At the PBEsol level, Ti5Cr in Cmmm shows a wavenumber of the lowest-lying optical phonon at the Brillouin zone centre (negative if imaginary) of -62.02 1/cm. At the r2SCAN level, SrOsRuO6 in P312 (remark: doubtful: the cells may be in different spin or electronic states, so their differences needn't come from the stated change; without LO-TO splitting) shows a highest Γ-point phonon frequency of 694 1/cm. At the GW (G₀W₀@r2SCAN) level, silver metaborate in C2/m shows a theoretical E_g^dir of 3.707 eV. At the HSE06 level, Cd₄HgS₄Se in R3m shows a theoretical bandgap energy of 1.3 eV. According to TM, Ag₁₀InSn in C2/m (+3% (001) biaxial strain, out-of-plane dimension fixed) has a theoretical bandgap energy of 0.0 eV. According to rigid-ion Morse (force field), SrCaO₂ in I4₁/amd has a c44 of 36.25 GPa, a Poisson's ratio (Voigt–Reuss–Hill average) of 0.268, an isotropic aggregate V_P of 6.100 km s⁻¹, a transverse elastic wave velocity in the polycrystal of 3.433 km s⁻¹ and a θ_D from the mean sound velocity of 458.1 K. According to HSE06, Cd3ZnS2Te2 in R3m has a theoretical bandgap energy of 0.9 eV. At the HSE06 level, BaLaPd2P2 in P-3m1 (at 6 GPa) shows a wavenumber of the lowest-lying optical phonon at the Brillouin zone centre (negative if imaginary) of 78.34 1/cm. According to LDA, Cd₃ZnS₃Se in R3m has a wavenumber of the lowest-lying optical phonon at the Brillouin zone centre (negative if imaginary) of 49.25 1/cm. According to HLE17, BaBeSnO₄ in Cm has a direction-averaged hole mass m_h (harmonic mean) of 3.101 mₑ. At the r2SCAN level, CaZr₂TeO₈ in Cmmm (+1.5% biaxial strain parallel to (001)) shows a wavenumber of the lowest-lying optical phonon at the Brillouin zone centre (negative if imaginary) of 101.5 1/cm. According to rSCAN, HfMnAu4 in P4/mmm (remark: doubtful: it includes the strain energy of another functional's geometry) has a formation energy from the elements of -0.4 eV/atom. At the PET-OMAD-S (machine-learned potential) level, TlAu₂Sb in R3̄m shows an isotropic shear modulus μ (Hill approximation) of 8.42 GPa, a Young's modulus (Voigt–Reuss–Hill average) of 24.14 GPa, a c11 of 86.76 GPa, a c12 of 54.88 GPa, a c13 of 59.32 GPa and a c33 of 57.68 GPa. According to MN12-SX, KBa2BiO5 in Immm (-2% biaxial strain in the (010) plane) has a theoretical bandgap energy of 3.2 eV. According to r2SCAN+SOC, Sc₃SbBi₂ in P3̄m1 has a formation energy from the elements of -0.9 eV/atom. In experiments on unstrained In2O3 (cubic bixbyite, Ia-3), the band gap is 2.9 eV. According to r2SCAN, indium sesquioxide in Pbcn (+4.5% (001) biaxial strain, out-of-plane dimension fixed) has a theoretical E_g^dir of 1.058 eV. At the r2SCAN level, Al₂SnSe in I4̄2d (+3% biaxial strain parallel to (110)) shows a theoretical bandgap energy of 1.0 eV. According to HSE06, Mg₂Cd₃S₅ in R3̄m (-1% biaxial strain parallel to (101̄0)) has a theoretical E_g^dir of 2.407 eV. According to PBEsol, Rb₄KH₅ in R3̄m (-2% biaxial strain parallel to (0001)) (remark: without LO-TO splitting) has a highest Γ-point phonon frequency of 763 1/cm. According to r2SCAN, Hf3CuAl3Si2 in P-62m has a mean density of states in a window of roughly ±0.2 eV centred on E_F of 0.287 states/eV per atom. According to mBEEF, Ag₂C in Fm3̄m has a mean density of states in a window of roughly ±0.4 eV centred on E_F of 0.515 states/eV per atom. According to HSE06, Ti2MoZn in Fm-3m has a mean density of states in a window of roughly ±0.2 eV centred on E_F of 0.725 states/eV per atom and a ⟨v_F⟩ of 3.914 10⁵ m/s. At the r2SCAN level, TaIrGe in P6̄m2 shows an electrical resistivity at 300 K of 21 micro-ohm cm. According to SevenNet-l3i5 (machine-learned potential), K₄Ga₃BC₄ in Imm2 (remark: doubtful: it relaxed to a cell whose proportions differ from the given one's by over 8%) has an average volume per atom of 18 Å³/atom. At the PBEsol level, MoFe₂Ni in P4/mmm (2.5 GPa) shows a theoretical bandgap energy of 0.0 eV. According to HSE06, Hg₃ZnSe₄ in I4̄2m has an average electron effective mass of 0.03 mₑ. At the SevenNet-0 (machine-learned potential) level, CoNiCuAl₃ in P3m1 (remark: without LO-TO splitting) shows a highest Γ-point phonon frequency of 277 1/cm. At the r2SCAN level, WRu₂Li in Fm3̄m (at the lattice parameters of WRu₂Zn) shows an electrical resistivity at 300 K of 20 micro-ohm cm. According to LDA (VWN), Mn₂FeGa in P4/mmm has a mean density of states in a window of roughly ±0.2 eV centred on E_F of 0.857 states/eV per atom, a ⟨v_F⟩ of 2.494 10⁵ m/s, a spin polarization near E_F of 7.51 % and a maximum spin magnetic moment on a single atom of 1.803 Bohr magnetons. According to EAM (force field), Pt8PdAu3 in C2/m has a bulk modulus B_0 of 228 GPa. At the PBEsol level, MgRhGa in P-62m shows an average volume per atom of 16 Å³/atom. Measurements on ZnSnP2 (I-42d) find a thermal conductivity of 4.2 W/(m K) (polycrystal, 300 K, flash thermal diffusivity). At the r2SCAN level, chalcopyrite-type zinc tin phosphide shows a wavenumber of the lowest-lying optical phonon at the Brillouin zone centre (negative if imaginary) of 86.20 1/cm, a direction-averaged lattice contribution to the thermal conductivity at 300 K of 37.67 W m⁻¹ K⁻¹, a lattice thermal conductivity κ_⊥ (normal to c) at 300 K of 37.12 W m⁻¹ K⁻¹, a c-axis component of the lattice thermal conductivity tensor at 300 K of 38.77 W m⁻¹ K⁻¹ and an isotopically pure lattice thermal conductivity κ_pure at 300 K, averaged over x, y and z of 43.23 W m⁻¹ K⁻¹.